Simulation summary

crystal & space group & case & functional & result & measured \\
\hline
tetragonal NaLiCl2 & P4/mmm & - & PET-OMat-S (machine-learned potential) & lowest optical phonon at the zone centre (negative if imaginary) -71.40 cm⁻¹ & - \\
cubic HfPtSi & F-43m & - & PBE & static dielectric constant 19.4 & - \\
tetragonal RbCdSb & P4/nmm & -1.2% biaxial strain in the (001) plane & PBE0 & theoretical band gap 0.00 eV & - \\
rhombohedral LuAlO3 & R32 & - & MACE-MPA-0 (machine-learned potential) & volume 11.1 Å³/atom & - \\
NiAg3 & Cmmm & - & PBE & lowest optical phonon at the zone centre (negative if imaginary) 43.14 cm⁻¹ & - \\
3C-AlN & - & +1% uniaxial strain along [001] & PBE & volume 10.7 Å³/atom & unstrained AlN (P63mc): volume = 10.43 Å³/atom (diffraction) \\
tetragonal Sr2FeSb2O6 & I4/mmm & - & PBE+U & largest spin moment on one atom 4.160 μB & - \\
orthorhombic K2S3 & Cmc2_1 & -3% biaxial strain in the (001) plane & HSE06@PBE & theoretical band gap 2.22 eV & - \\
tetragonal Zr2Cd & I4/mmm & - & MACE-MPA-0 (machine-learned potential) & lowest optical phonon at the zone centre (negative if imaginary) 95.93 cm⁻¹ & - \\
ZrMoSiGe & P4/mmm & - & PBEsol & formation energy -0.38 eV/atom & - \\
Zr6FeTe2 & P-62m & +3% biaxial strain in the (0001) plane, other dimensions held & vdW-DF-C09 & density of states within about 0.2 eV of the Fermi level 0.778 states/eV per atom & - \\
corundum V2O3 & - & +1.2% uniaxial strain along [0001] & r2SCAN+rVV10 & magnetic moment 0.52 μB/atom & - \\
orthorhombic NiCu & Cmmm & - & rev-vdW-DF2 & mean Fermi velocity 3.247 10⁵ m/s & - \\
cubic Fe5ZnO8 & F-43m & - & PBE & density of states within about 0.4 eV of the Fermi level 0.510 states/eV per atom; spin polarisation near the Fermi level -41.32 %; largest spin moment on one atom 3.811 μB & - \\
hexagonal InTe & P-6m2 & -0.75% biaxial strain in the (0001) plane & PET-OMat-S+D3(BJ) (machine-learned potential) & lowest optical phonon at the zone centre (negative if imaginary) 18.58 cm⁻¹ & - \\
cubic YF3 & Fm-3m & - & HSE06@PBE & theoretical band gap 8.27 eV & - \\